r²SCAN+DMFT at 600 K with a fixed double counting, paramagnetic gives YCo9Si4 (space group I4/mcm) (double counting: fixed, bands: r2scan, kelvin: 600) an energy gap from paramagnetic DMFT of 0.0 eV. Experiment gives YCo9Si4 (I4/mcm) a band gap of 0 eV (a metal, no gap).

PBEsol+DMFT at 600 K with a fixed double counting, paramagnetic gives Y2Rh3Al9 (space group Cmcm) an energy gap from paramagnetic DMFT of 0.0 eV, a correlation-induced mass enhancement calculated with DMFT of 1.02, a Sommerfeld coefficient γ per formula unit from DMFT of 12.3 mJ/(mol K²), a largest equal-time local moment along one axis in DMFT of 1.14 Bohr magnetons and a largest dynamically screened local magnetic moment along a single axis in the paramagnetic phase (DMFT) of 0.00 Bohr magnetons.

r²SCAN+DMFT at 600 K with a fixed double counting, paramagnetic gives TiVGeC (space group P63mc) (double counting: fixed, bands: r2scan, kelvin: 600) an energy gap from paramagnetic DMFT of 0.0 eV, a correlation-induced mass enhancement calculated with DMFT of 1.26, a Sommerfeld coefficient γ per formula unit from DMFT of 11.0 mJ/(mol K²), a largest dynamically screened local magnetic moment along a single axis in the paramagnetic phase (DMFT) of 0.25 Bohr magnetons and a largest equal-time local moment along one axis in DMFT of 1.79 Bohr magnetons.

r²SCAN+DMFT at 600 K with a fixed double counting, paramagnetic gives Mn2FeCoP2 (space group Pmc21) an energy gap from paramagnetic DMFT of 0.0 eV, a largest equal-time local moment along one axis in DMFT of 3.10 Bohr magnetons and a long-time local moment from DMFT of 2.74 Bohr magnetons.